EAM (force field) gives L12 Pt3Fe [Pm-3m, cubic] (remark: not the ground state) an isotropic shear modulus μ (Hill approximation) of 78.42 GPa, an aggregate Young's modulus Y (VRH) of 214.8 GPa, an elastic stiffness constant C11 of 346.4 GPa, an elastic stiffness constant C12 of 239.4 GPa and an elastic stiffness constant C44 of 101.3 GPa. PET-OMAD-S (machine-learned potential) predicts that cubic SnAg3 [Pm-3m, cubic] has an isotropic shear modulus μ (Hill approximation) of 22.99 GPa, an aggregate Young's modulus Y (VRH) of 64.44 GPa, an elastic stiffness constant C11 of 131.4 GPa, an elastic stiffness constant C12 of 98.05 GPa, an elastic stiffness constant C44 of 28.49 GPa and a Hill-averaged Poisson ratio of 0.402. In the lab, SnAg3 (Pmmn) shows a Young's modulus of 78.9 GPa (nanoindentation). DFT (PBEsol) predicts that orthorhombic LiC [Immm, orthorhombic] has an isotropic shear modulus μ (Hill approximation) of 29.68 GPa and an aggregate Young's modulus Y (VRH) of 72.77 GPa. MACE-MPA-0 (machine-learned potential) predicts that rhombohedral ordered LiTa0.5Nb0.5O3 [R-3, rhombohedral] has an isotropic shear modulus μ (Hill approximation) of 95.42 GPa, an aggregate Young's modulus Y (VRH) of 233.7 GPa, an elastic stiffness constant C11 of 266.2 GPa, an elastic stiffness constant C12 of 56.08 GPa, an elastic stiffness constant C13 of 94.56 GPa and an elastic stiffness constant C33 of 250.2 GPa. MACE-MPA-0 (machine-learned potential) predicts that cubic ordered Ge0.5Si0.5O2 [F-43m, cubic] has an isotropic shear modulus μ (Hill approximation) of 42.27 GPa, an aggregate Young's modulus Y (VRH) of 114.3 GPa, an elastic stiffness constant C11 of 158.3 GPa, an elastic stiffness constant C12 of 113.1 GPa, an elastic stiffness constant C44 of 64.23 GPa and a Hill-averaged Poisson ratio of 0.351. SevenNet-l3i5 (machine-learned potential) gives trigonal Dy2CF2 [P-3m1, trigonal] an isotropic shear modulus μ (Hill approximation) of 49.57 GPa, an aggregate Young's modulus Y (VRH) of 129.3 GPa, an elastic stiffness constant C11 of 199.8 GPa, an elastic stiffness constant C12 of 91.27 GPa, an elastic stiffness constant C13 of 75.19 GPa and an elastic stiffness constant C33 of 133.1 GPa. PET-MAD-S 1.6+D3(BJ) (machine-learned potential) gives monoclinic AlB5N5P [Cm, monoclinic] an isotropic shear modulus μ (Hill approximation) of 55.97 GPa, an aggregate Young's modulus Y (VRH) of 135.9 GPa and a Hill-averaged Poisson ratio of 0.214. DFT (PBEsol) predicts that rock-salt gallium mononitride has an isotropic shear modulus μ (Hill approximation) of 153.5 GPa, an aggregate Young's modulus Y (VRH) of 377.1 GPa, an elastic stiffness constant C11 of 354.8 GPa, an elastic stiffness constant C12 of 170.0 GPa and an elastic stiffness constant C44 of 215.6 GPa. Experimentally, GaN (P63mc) has a shear modulus of 123 GPa (isotropic average of measured elastic constants) and a Young's modulus of 308 GPa (single crystal). EAM (force field) gives tetragonal AuCoFe2 [P4/mmm, tetragonal] (remark: doubtful: the cell is unstable against strain in DFT) an isotropic shear modulus μ (Hill approximation) of 60.91 GPa, an aggregate Young's modulus Y (VRH) of 164.4 GPa, an elastic stiffness constant C11 of 226.7 GPa, an elastic stiffness constant C12 of 170.1 GPa, an elastic stiffness constant C13 of 161.9 GPa and an elastic stiffness constant C33 of 204.5 GPa. DFT (PBE) predicts that tetragonal BiLiGe2O6 [P4/mmm, tetragonal] has an isotropic shear modulus μ (Hill approximation) of 92.17 GPa, an aggregate Young's modulus Y (VRH) of 234.7 GPa, an elastic stiffness constant C11 of 282.3 GPa, an elastic stiffness constant C12 of 102.9 GPa and an elastic stiffness constant C13 of 130.4 GPa. GFN1-xTB (tight binding) gives wurtzite indium monophosphide [P6_3mc, hexagonal] an isotropic shear modulus μ (Hill approximation) of 25.72 GPa, an aggregate Young's modulus Y (VRH) of 68.50 GPa, an energy difference ΔE with respect to the zincblende phase of 12.64 meV/atom, a Hill-averaged Poisson ratio of 0.331, an empirical Vickers hardness estimate of 3.884 GPa and an isotropic aggregate VP of 4.744 km/s. Experimentally, InP (F-43m) has a shear modulus of 34 GPa and a Poisson's ratio of 0.292 (isotropic average of measured elastic constants). Experimentally, InP (cubic, F-43m) has a Knoop hardness of 535 kgf/mm² (298 K). Experimentally, InP (zincblende, F-43m) has a Young's modulus of 92 GPa (single crystal, 300 K, any direction within (111) plane, derived from measured elastic constants, ultrasound velocity) and a longitudinal speed of sound of 5.13 km/s (300 K). DFT (r2SCAN) predicts that In2GaSb3 [P3m1] has an isotropic shear modulus μ (Hill approximation) of 23.94 GPa, an aggregate Young's modulus Y (VRH) of 61.07 GPa, an elastic stiffness constant C11 of 80.39 GPa, an elastic stiffness constant C12 of 28.98 GPa, an elastic stiffness constant C13 of 25.48 GPa and an elastic stiffness constant C33 of 87.24 GPa. PET-OMat-S (machine-learned potential) predicts that tetragonal NbVO4 [I4_1md, tetragonal] has an isotropic shear modulus μ (Hill approximation) of 76.87 GPa, an aggregate Young's modulus Y (VRH) of 203.7 GPa, an elastic stiffness constant C11 of 405.2 GPa, an elastic stiffness constant C12 of 28.50 GPa, an elastic stiffness constant C13 of 133.8 GPa and an elastic stiffness constant C33 of 346.1 GPa. PET-OMat-S (machine-learned potential) predicts that rhombohedral Au5Sb [R32, rhombohedral] has an isotropic shear modulus μ (Hill approximation) of 17.36 GPa, an aggregate Young's modulus Y (VRH) of 49.59 GPa, an elastic stiffness constant C11 of 132.0 GPa, an elastic stiffness constant C12 of 99.51 GPa, an elastic stiffness constant C13 of 109.3 GPa and an elastic stiffness constant C33 of 141.1 GPa. PET-OMat-S (machine-learned potential) predicts that zinc-blende CdSe [F-43m] has an isotropic shear modulus μ (Hill approximation) of 15.58 GPa, an aggregate Young's modulus Y (VRH) of 41.87 GPa, an elastic stiffness constant C11 of 56.81 GPa, an elastic stiffness constant C12 of 38.42 GPa and an elastic stiffness constant C44 of 22.18 GPa. Measurements on CdSe (F-43m) find a Young's modulus of 53 GPa (film, on GaSb (211)B substrate, nanoindentation). Measurements on CdSe (P63mc) find a shear modulus of 15.3 GPa. PET-OMat-S (machine-learned potential) predicts that tetragonal VCoLa2O6 [P4/mmm, tetragonal] has an isotropic shear modulus μ (Hill approximation) of 61.38 GPa, an aggregate Young's modulus Y (VRH) of 160.3 GPa, an elastic stiffness constant C11 of 253.8 GPa, an elastic stiffness constant C12 of 56.77 GPa, an elastic stiffness constant C13 of 102.7 GPa and an elastic stiffness constant C33 of 209.9 GPa. MACE-MPA-0 (machine-learned potential) gives rhombohedral InLaSeTe [R3m, rhombohedral] an isotropic shear modulus μ (Hill approximation) of 18.29 GPa, an aggregate Young's modulus Y (VRH) of 45.99 GPa, an elastic stiffness constant C11 of 58.37 GPa, an elastic stiffness constant C12 of 17.19 GPa, an elastic stiffness constant C13 of 20.37 GPa and an elastic stiffness constant C33 of 51.47 GPa. PET-OMAD-S (machine-learned potential) predicts that L12 Cu3Au has an isotropic shear modulus μ (Hill approximation) of 48.43 GPa, an aggregate Young's modulus Y (VRH) of 131.3 GPa, an elastic stiffness constant C11 of 191.4 GPa, an elastic stiffness constant C12 of 131.0 GPa and an elastic stiffness constant C44 of 66.40 GPa. Measurements on it find a C11 of 187 GPa (L1_2, single crystal, 298 K), a C12 of 138.3 GPa (fcc, single crystal, ordered) and a C44 of 66.3 GPa (single crystal). Measurements on Cu3Au (fcc, Fm-3m) find a Young's modulus of 114.74 GPa (polycrystal). MACE-MPA-0 (machine-learned potential) predicts that hexagonal InGaO3 [P63/mmc] has an isotropic shear modulus μ (Hill approximation) of 70.37 GPa, an aggregate Young's modulus Y (VRH) of 184.2 GPa, an elastic stiffness constant C11 of 246.1 GPa, an elastic stiffness constant C12 of 134.4 GPa, an elastic stiffness constant C13 of 110.6 GPa and an elastic stiffness constant C33 of 242.7 GPa. GFN1-xTB (tight binding) predicts that 2H-carborundum [P6_3mc, hexagonal] (started as wurtzite) has an isotropic shear modulus μ (Hill approximation) of 132.9 GPa, an aggregate Young's modulus Y (VRH) of 327.2 GPa, an elastic stiffness constant C11 of 396.5 GPa, an elastic stiffness constant C12 of 121.8 GPa and an elastic stiffness constant C13 of 80.00 GPa. When SiC (6H, P63mc) is measured, the Young's modulus is 447 GPa (aggregate average). When SiC (phase not stated) is measured, the shear modulus is 190 GPa (typical value). rigid-ion Morse (force field) predicts that SnSiO4 [Cmmm] has an isotropic shear modulus μ (Hill approximation) of 118.2 GPa and an aggregate Young's modulus Y (VRH) of 307.8 GPa. Stillinger-Weber (force field) predicts that trigonal Cd2HgS2Se [P3m1, trigonal] has an isotropic shear modulus μ (Hill approximation) of 31.94 GPa, an aggregate Young's modulus Y (VRH) of 81.53 GPa, an elastic stiffness constant C11 of 106.5 GPa, an elastic stiffness constant C12 of 39.37 GPa, an elastic stiffness constant C13 of 36.14 GPa and an elastic stiffness constant C33 of 109.9 GPa. PBE+D3(BJ) predicts that InSbSe2Te [R3m] has an isotropic shear modulus μ (Hill approximation) of 13.96 GPa, an aggregate Young's modulus Y (VRH) of 37.16 GPa, an elastic stiffness constant C11 of 74.49 GPa, an elastic stiffness constant C12 of 34.35 GPa, an elastic stiffness constant C13 of 23.58 GPa and an elastic stiffness constant C33 of 39.56 GPa. MACE-MPA-0 (machine-learned potential) predicts that MoFe2Al [I4/mmm] (remark: doubtful) has an isotropic shear modulus μ (Hill approximation) of 88.56 GPa, an aggregate Young's modulus Y (VRH) of 233.3 GPa, a Hill-averaged Poisson ratio of 0.317, an isotropic aggregate VP of 6.534 km/s, a transverse sound velocity vt of the polycrystalline aggregate of 3.383 km/s and a θD^el of 484.7 K. SevenNet-l3i5 (machine-learned potential) gives trigonal CrNbC [P3m1, trigonal] an isotropic shear modulus μ (Hill approximation) of 50.95 GPa, an aggregate Young's modulus Y (VRH) of 141.5 GPa, an elastic stiffness constant C11 of 273.9 GPa, an elastic stiffness constant C12 of 155.2 GPa, an elastic stiffness constant C13 of 180.7 GPa and an elastic stiffness constant C33 of 342.3 GPa. PET-OMat-S (machine-learned potential) gives cubic AlFeLa2O6 [Fm-3m, cubic] (remark: not the ground state) an isotropic shear modulus μ (Hill approximation) of 110.1 GPa, an aggregate Young's modulus Y (VRH) of 270.0 GPa, an elastic stiffness constant C11 of 298.2 GPa, an elastic stiffness constant C12 of 97.76 GPa, an elastic stiffness constant C44 of 117.1 GPa and a Hill-averaged Poisson ratio of 0.227. PET-OMAD-S (machine-learned potential) gives rhombohedral Ga4C3 [R-3m, rhombohedral] an isotropic shear modulus μ (Hill approximation) of 89.48 GPa, an aggregate Young's modulus Y (VRH) of 221.2 GPa, an elastic stiffness constant C11 of 292.5 GPa, an elastic stiffness constant C12 of 109.6 GPa, an elastic stiffness constant C13 of 59.92 GPa and an elastic stiffness constant C33 of 231.7 GPa. MACE-MPA-0 (machine-learned potential) predicts that Li2TaAsO6 [P4/m] has an isotropic shear modulus μ (Hill approximation) of 107.3 GPa, an aggregate Young's modulus Y (VRH) of 260.7 GPa, an elastic stiffness constant C11 of 267.3 GPa, an elastic stiffness constant C12 of 111.6 GPa, an elastic stiffness constant C13 of 59.28 GPa and an elastic stiffness constant C33 of 381.3 GPa. PET-OMAD-S (machine-learned potential) gives cubic yttrium monotelluride (YTe) [F-43m, cubic] an isotropic shear modulus μ (Hill approximation) of 24.20 GPa, an aggregate Young's modulus Y (VRH) of 60.12 GPa and an energy relative to the P-6m2 phase of 515.1 meV/atom. DFT (r2SCAN) gives kesterite ZnAg2SiSe4 an isotropic shear modulus μ (Hill approximation) of 16.00 GPa, an aggregate Young's modulus Y (VRH) of 43.95 GPa, an elastic stiffness constant C11 of 77.35 GPa, an elastic stiffness constant C12 of 50.79 GPa and an elastic stiffness constant C13 of 50.18 GPa. PET-MAD-S 1.6 (machine-learned potential) predicts that Au2SnSe3 [Imm2] has an isotropic shear modulus μ (Hill approximation) of 10.19 GPa and an aggregate Young's modulus Y (VRH) of 28.14 GPa. MACE-MPA-0 (machine-learned potential) gives trigonal Co3Ru2W [P3m1, trigonal] an isotropic shear modulus μ (Hill approximation) of 98.25 GPa, an aggregate Young's modulus Y (VRH) of 259.8 GPa, an elastic stiffness constant C11 of 399.1 GPa, an elastic stiffness constant C12 of 196.4 GPa, an elastic stiffness constant C13 of 152.4 GPa and an elastic stiffness constant C33 of 396.4 GPa.